Cs3Rb5O4 [R3m]; RPBE; V/N 39 Å³/atom
rhombohedral ZnSrOS [R3m], at 4 GPa; SevenNet-0 (machine-learned potential); V/N 17 Å³/atom
trigonal Re₄S₃Se₂Te₃ [P3m1]; PBE+D3(BJ); V/N 20 Å³/atom
orthorhombic Hf₃TiSe₈ (hafnium titanium selenide) [Pmm2]; MACE-MPA-0 (machine-learned potential); V/N 30 Å³/atom
monoclinic Ga₃AlO₆ (gallium aluminum oxide) [Cm], -3% biaxial strain in the (001) plane; LDA; V/N 10 Å³/atom
GeSe [P63mc]; rev-vdW-DF2; V/N 29 Å³/atom [lab value: GeSe (Pnma): volume 22.57 Å³/atom (diffraction)]
tetragonal HfGeO₄ [P4/mmm]; MACE-MPA-0 (machine-learned potential); V/N 10 Å³/atom [lab value: HfGeO4 (I41/a): volume 10.34 Å³/atom (diffraction)]
hexagonal NbTaCN [P6₃mc]; PET-OMat-S (machine-learned potential); V/N 11 Å³/atom